DFT results

| Formula | Symmetry | System | measured | Method | Remark | Result |
|---|---|---|---|---|---|---|
| ordered Ga<sub>0.4</sub>Al<sub>0.6</sub>N | I4/mmm | - | - | PET-OMAD-S (machine-learned potential) | - | κ<sub>l</sub>,avg (300 K) 21.06 W/m-K; κ<sub>lat</sub> ⊥ c at room temperature 22.94 W/m-K; mean phonon thermal conductivity κ<sub>ph</sub> at room temperature, excluding phonon-isotope scattering 21.16 W/m-K |
| ordered Mg<sub>0.6</sub>Zn<sub>0.4</sub>O | R-3m | +1.6% biaxial strain in the (0001) plane | - | PET-OMAD-S (machine-learned potential) | - | κ<sub>l</sub>,avg (300 K) 6.426 W/m-K; κ<sub>lat</sub> ⊥ c at room temperature 7.325 W/m-K; lattice thermal conductivity in the c direction at room temperature 4.628 W/m-K; mean phonon thermal conductivity κ<sub>ph</sub> at room temperature, excluding phonon-isotope scattering 6.537 W/m-K |
| wurtzite AlAs | - | - | AlAs (F-43m): thermal conductivity 84 W/(m K) (bulk, approximate value); AlAs (zincblende, F-43m): thermal conductivity 0.91 W/(cm K), or 91 W/(m K) (300 K), thermal conductivity 91 W/(m K) (298 K) | PBEsol | - | κ<sub>l</sub>,avg (300 K) 61.40 W/m-K; κ<sub>lat</sub> ⊥ c at room temperature 60.77 W/m-K; lattice thermal conductivity in the c direction at room temperature 62.65 W/m-K; mean phonon thermal conductivity κ<sub>ph</sub> at room temperature, excluding phonon-isotope scattering 61.40 W/m-K |
| InSb-I | - | - | thermal conductivity 15.5 W/(m K) (lattice part) | PET-OMat-S (machine-learned potential) | - | κ<sub>l</sub>,avg (300 K) 10.71 W/m-K; mean phonon thermal conductivity κ<sub>ph</sub> at room temperature, excluding phonon-isotope scattering 10.76 W/m-K |
| zircon-type HfO<sub>4</sub>Si | - | -2% uniaxial strain along [110] | unstrained HfO4Si (I41/amd): thermal conductivity 11 W/(m K) (polycrystal, 295 K) | PET-MAD-S 1.6 (machine-learned potential) | - | κ<sub>l</sub>,avg (300 K) 21.31 W/m-K; κ<sub>lat</sub> ⊥ c at room temperature 19.79 W/m-K; lattice thermal conductivity in the c direction at room temperature 24.35 W/m-K; mean phonon thermal conductivity κ<sub>ph</sub> at room temperature, excluding phonon-isotope scattering 21.48 W/m-K |
| ordered In<sub>0.5</sub>GaAl<sub>0.5</sub>O<sub>3</sub> | R-3 | at 2.5 GPa | - | PET-OMat-S+D3(BJ) (machine-learned potential) | - | κ<sub>l</sub>,avg (300 K) 7.046 W/m-K; κ<sub>lat</sub> ⊥ c at room temperature 6.872 W/m-K; lattice thermal conductivity in the c direction at room temperature 7.393 W/m-K; mean phonon thermal conductivity κ<sub>ph</sub> at room temperature, excluding phonon-isotope scattering 7.064 W/m-K |
| Zn3Se2O | Cmc21 | - | - | PET-MAD-S 1.6+D3(BJ) (machine-learned potential) | - | κ<sub>l</sub>,avg (300 K) 9.019 W/m-K; mean phonon thermal conductivity κ<sub>ph</sub> at room temperature, excluding phonon-isotope scattering 9.450 W/m-K |
| ordered Mg<sub>0.5</sub>Hg<sub>0.5</sub>Se | P-4m2 | - | - | r2SCAN | doubtful: two programs disagree under PBEsol | κ<sub>l</sub>,avg (300 K) 1.726 W/m-K; κ<sub>lat</sub> ⊥ c at room temperature 1.978 W/m-K; lattice thermal conductivity in the c direction at room temperature 1.222 W/m-K; mean phonon thermal conductivity κ<sub>ph</sub> at room temperature, excluding phonon-isotope scattering 1.749 W/m-K |
| zinc-blende CdTe | F-43m | -1% biaxial strain in the (110) plane | unstrained CdTe (F-43m): thermal conductivity 7.5 W/(m K) (300 K) | PET-OMAD-S+D3(BJ) (machine-learned potential) | - | κ<sub>l</sub>,avg (300 K) 5.307 W/m-K; mean phonon thermal conductivity κ<sub>ph</sub> at room temperature, excluding phonon-isotope scattering 5.417 W/m-K |
| ordered Ba<sub>0.5</sub>Sr<sub>0.5</sub>Cl<sub>2</sub> | P4/nmm | 2 + 2 superlattice | - | PET-MAD-S 1.6 (machine-learned potential) | - | κ<sub>l</sub>,avg (300 K) 1.731 W/m-K; κ<sub>lat</sub> ⊥ c at room temperature 1.929 W/m-K; lattice thermal conductivity in the c direction at room temperature 1.335 W/m-K; mean phonon thermal conductivity κ<sub>ph</sub> at room temperature, excluding phonon-isotope scattering 1.742 W/m-K |
| trigonal LiNbO<sub>3</sub> | - | +0.5% biaxial strain in the (0001) plane | unstrained LiNbO3 (R3c): thermal conductivity 4.6 W/(m K), thermal conductivity 4.5 W/(m K) (single crystal, in the basal plane, 300 K), thermal conductivity 4.4 W/(m K) (single crystal, along c, 300 K) | PET-OMat-S+D3(BJ) (machine-learned potential) | - | κ<sub>l</sub>,avg (300 K) 4.358 W/m-K; κ<sub>lat</sub> ⊥ c at room temperature 3.974 W/m-K; lattice thermal conductivity in the c direction at room temperature 5.126 W/m-K; mean phonon thermal conductivity κ<sub>ph</sub> at room temperature, excluding phonon-isotope scattering 4.366 W/m-K |
| zinc-blende CdSe | - | -2.4% uniaxial strain along [111] | unstrained CdSe (P63mc): thermal conductivity 0.063 W/(cm K), or 6.3 W/(m K) (300 K); unstrained CdSe (hexagonal, point group 6mm, P63mc): thermal conductivity 6.2 W/(m K) (single crystal, in the basal plane, 293 K), thermal conductivity 6.9 W/(m K) (single crystal, along c, 293 K) | PBEsol | - | κ<sub>l</sub>,avg (300 K) 8.045 W/m-K; κ<sub>lat</sub> ⊥ c at room temperature 8.203 W/m-K; lattice thermal conductivity in the c direction at room temperature 7.728 W/m-K; mean phonon thermal conductivity κ<sub>ph</sub> at room temperature, excluding phonon-isotope scattering 8.318 W/m-K |
| ordered Mg<sub>0.8</sub>Zn<sub>0.2</sub>O | Immm | at 2 GPa | - | r2SCAN | - | κ<sub>l</sub>,avg (300 K) 23.04 W/m-K; mean phonon thermal conductivity κ<sub>ph</sub> at room temperature, excluding phonon-isotope scattering 24.08 W/m-K |
| ordered CdS<sub>0.5</sub>Se<sub>0.5</sub> | P6<sub>3</sub>mc | - | - | PET-OMAD-S (machine-learned potential) | - | κ<sub>l</sub>,avg (300 K) 6.540 W/m-K; κ<sub>lat</sub> ⊥ c at room temperature 6.884 W/m-K; lattice thermal conductivity in the c direction at room temperature 5.853 W/m-K; mean phonon thermal conductivity κ<sub>ph</sub> at room temperature, excluding phonon-isotope scattering 6.712 W/m-K |
| MgZn2SeTe2 | P3m1 | +2.4% uniaxial strain along [0001] | - | r2SCAN | - | κ<sub>l</sub>,avg (300 K) 6.503 W/m-K; κ<sub>lat</sub> ⊥ c at room temperature 6.586 W/m-K; lattice thermal conductivity in the c direction at room temperature 6.336 W/m-K; mean phonon thermal conductivity κ<sub>ph</sub> at room temperature, excluding phonon-isotope scattering 6.723 W/m-K |
| Al<sub>2</sub>GaNP<sub>2</sub> | Imm2 | at 6 GPa | - | PET-OMAD-S+D3(BJ) (machine-learned potential) | - | κ<sub>l</sub>,avg (300 K) 31.93 W/m-K; mean phonon thermal conductivity κ<sub>ph</sub> at room temperature, excluding phonon-isotope scattering 32.55 W/m-K |